| formula | space group | case | method | remark | result | experiment |
|---|---|---|---|---|---|---|
| TlSe-type InTlSe2 | - | - | r2SCAN0 | - | atomic volume 28.6 Å³ per atom | volume = 27.77 Å³/atom (diffraction) |
| L12 Rh3Zr | Pm-3m | - | B3LYP | - | bulk modulus K 211 GPa | - |
| NaH3Se2O6 | P21/c | - | HSE06+D3 | - | atomic volume 11.6 Å³ per atom | - |
| ZnLiN | F-43m | - | RPBE | - | formation energy per atom -0.14 eV per atom | formation enthalpy = -137 kJ/mol (powder, high-temperature oxide melt drop solution calorimetry) |
| cubic LiI | - | - | r2SCAN+D3 | - | single-crystal elastic constant C33 41.1 GPa; single-crystal elastic constant C44 16.8 GPa; single-crystal elastic constant C66 16.8 GPa | C44 = 13.5 GPa (single crystal, 298 K) |
| Nb2CuTl3Se12 | P2_1/c | - | HSE06+D3 | D3 may have made this false | computed direct band gap 1.69 eV | - |
| W | Im-3m | - | HSEsol | - | lattice parameter a 3.146 Å | a = 3.165 Å (powder, X-ray diffraction standard value) |
| AgY | Pm-3m | structure relaxed at the r²SCAN level | RPA | - | cohesion energy 3.81 eV per atom | - |
| InTe | Fm-3m | - | r2SCANh | - | ωTO(Γ) 80.9 cm⁻¹ | - |
| CrPdO2 delafossite | - | - | vdW-DF2, Reuss's bound, as under hydrostatic pressure | - | bulk modulus K 144 GPa | - |
| Ba6BiB3S12 | P21/c | - | vdW-DF3-opt2 | - | lattice parameter a 12.834 Å; b-axis lattice constant 21.031 Å; length of lattice vector c 8.302 Å; β 101.42 ° | - |
| Al2MnO4 spinel | Fd-3m | - | r2SCAN+D4 | - | bulk modulus K 204 GPa | bulk modulus = 200 GPa (single crystal, Brillouin scattering) |
| wurtz-stannite MgCu2SiS4 | - | - | MS2 | - | formation energy per atom -0.72 eV per atom | - |
| Fe2GeO4 | Fd-3m | - | DFT-PBE | in its own antiferromagnetic order | total magnetic moment per atom 0.00 Bohr magnetons per atom | - |
| LiH | Fm-3m | - | rVV10 | - | bulk modulus K 36 GPa | bulk modulus = 36 GPa (NaCl) |
| L10 PtMn | - | - | AM05 | - | formation energy per atom -0.41 eV per atom | - |
| Ta2Tl4S11 | P-1 | structure from r2SCAN with the rVV10 vdW correction | CAM-B3LYP | - | computed VBM–CBM gap 4.84 eV | - |
| NaSc(SeO3)2 | Pnma | - | r2SCAN0 | - | lattice parameter a 12.761 Å; b-axis lattice constant 5.455 Å; length of lattice vector c 8.103 Å | a = 12.807, b = 5.465, c = 8.141 Å (298 K, diffraction, on the paper's own axes) |
| α-NbO2 | - | - | r2SCAN+D3 | - | formation energy per atom -2.79 eV per atom | formation enthalpy = -796.2 kJ/mol (298 K) |
| NaCl-type CsF | - | - | PBE+D3 | - | bulk modulus K 23 GPa | bulk modulus = 23.5 GPa (rock-salt) |
| CoZr2 | I4/mcm | - | B3LYP | - | atomic volume 19.6 Å³ per atom | volume = 18.62 Å³/atom (diffraction) |
| pyrophanite (MnTiO3) | R-3 | - | DFT-HSE06 | the highest polar mode's | ωTO(Γ) 699 cm⁻¹ | - |
| α-As | - | - | DFT-r2SCAN | it relaxed far from the starting structure | atomic volume 28.5 Å³ per atom | volume = 21.33 Å³/atom (78 K, diffraction) |
| hcp Cd | P6_3/mmc | - | optB88-vdW | - | single-crystal elastic constant C33 43.1 GPa; single-crystal elastic constant C44 8.5 GPa; single-crystal elastic constant C66 16.2 GPa | C33 = 51.4 GPa (hcp, single crystal), C44 = 18.5 GPa (hexagonal, single crystal, 293 K, ultrasonic), C66 = 38 GPa (single crystal) |
| A15 V3Si | - | - | rev-vdW-DF2 | - | V spin moment 0.00 μ_B | - |
| MnCoNiLi3O6 | C2 | - | r2SCAN+U | - | formation energy per atom -1.86 eV per atom | - |
| skutterudite Fe4CeP12 | - | - | PBE+D3 | - | lattice parameter a 7.698 Å | a = 7.792 Å (filled skutterudite, X-ray diffraction) |
| thenardite (Na2SO4) | - | - | r2SCANh | - | computed VBM–CBM gap 6.91 eV | - |
| Tl6SeI4 | P4/mnc | structure from r2SCAN with the rVV10 vdW correction | DFT-HSE06 | - | computed VBM–CBM gap 1.94 eV | band gap = 1.86 eV |
| VCo3 | P63/mmc | - | DFT-r2SCAN | - | lattice parameter a 4.974 Å; length of lattice vector c 12.129 Å | a = 5.032, c = 12.27 Å (diffraction) |
| rock-salt SrO | Fm-3m | - | MS2 | - | atomic volume 17.1 Å³ per atom | volume = 14.99 Å³/atom (diffraction) |
| wurtzite MgTe | - | structure from r2SCAN with the rVV10 vdW correction | G0W0@r2SCAN | - | computed direct band gap 4.14 eV | band gap = 3.49 eV (β, wurtzite, direct) |